[optPBE-vdW] Ti4RuAg (#123): V/N = 16.5 Å^3/atom
[DFT-HSE06] Ga2Al2AsSb3 (#160): V/N = 27.6 Å^3/atom
[DFT-r2SCAN] NaCaP (P-62m): V/N = 22.6 Å^3/atom
[DFT-PBEsol] ZrRu4Ga3 (#123): V/N = 14.2 Å^3/atom
[DFT-r2SCAN] BaSrPdAg (#38), -2% biaxial strain parallel to (001): V/N = 30.7 Å^3/atom
[HSEsol] MoGe (#221): V/N = 14.5 Å^3/atom
[r²SCAN+rVV10] HfZrS2Se2 (#12): V/N = 24.2 Å^3/atom
[DFT-r2SCAN] antiperovskite Sr3SnO, [001] axis strained uniaxially by -1.6%: V/N = 27.0 Å^3/atom
[DFT-r2SCAN] CdHfAs2 (#166): V/N = 21.8 Å^3/atom
[DFT-PBEsol] LiNbO3-type MgTiO3 (R3c): V/N = 10.2 Å^3/atom; vs experiment: MgTiO3 (R-3): volume = 10.26 Å³/atom (diffraction)
[DFT-PBEsol] ZnHg5Se2Te4 (#8), pressurized to 2 GPa: V/N = 30.1 Å^3/atom
[DFT-r2SCAN] AlPS2Se2 (#5): V/N = 24.9 Å^3/atom
[r²SCAN+D3(BJ)-ATM] TiIrCu (#63): V/N = 14.3 Å^3/atom
[rev-vdW-DF2] AgCu2AsTe4 (I-42m): V/N = 29.3 Å^3/atom
[DFT-r2SCAN] Ge3N4 (P31c): V/N = 12.4 Å^3/atom
[PET-OMat-S (machine-learned potential)] Ca2Mg2Au4AlGa (C222), -1.5% biaxial strain in the (010) plane: V/N = 21.5 Å^3/atom
[DFT-r2SCAN] Ti4Ni4In2BiSb (I-4): V/N = 17.5 Å^3/atom
[DFT-PBEsol] La6Al2O (Fm-3m): V/N = 27.1 Å^3/atom
[DFT (LDA)] GeSi3C6 (#8), pressurized to 10 GPa: V/N = 9.1 Å^3/atom
[DFT-HSE06] BaHOBr (#186): V/N = 24.0 Å^3/atom
[DFT-HSE06] Hg3In3As2PSe3 (#8): V/N = 28.3 Å^3/atom
[r²SCAN+rVV10] ZrSn2SSe5 (#156): V/N = 25.5 Å^3/atom
[DFT (LDA)] HfTi3P4 (#221): V/N = 15.4 Å^3/atom
[DFT-HSE06] Na2N3I (P4/mbm): V/N = 19.4 Å^3/atom
[SevenNet-l3i5+D3(BJ) (machine-learned potential)] BeZnIBr3 (#1): V/N = 29.5 Å^3/atom
[PET-OMat-S (machine-learned potential)] SrSi2 (#164): V/N = 23.6 Å^3/atom; vs experiment: SrSi2 (P4332): volume = 23.04 Å³/atom (diffraction)
[MACE-MPA-0 (machine-learned potential)] VCo3S4 (P-43m): V/N = 16.6 Å^3/atom
[rVV10] In3GaAs2P2 (#25): V/N = 26.9 Å^3/atom
[rVV10] 4H(a)-TaSe2, -1% biaxial strain parallel to (0001): V/N = 22.5 Å^3/atom; vs experiment: unstrained TaSe2 (P63/mmc): volume = 21.58 Å³/atom (diffraction)
[GFN1-xTB (tight binding)] In4P2AsSb (#156), pressurized to 2 GPa: V/N = 27.7 Å^3/atom
[HSEsol] BaPtZn2Sn (#107): V/N = 22.7 Å^3/atom
[PET-OMat-S (machine-learned potential)] MgCu2SnTe4 (#121): V/N = 30.7 Å^3/atom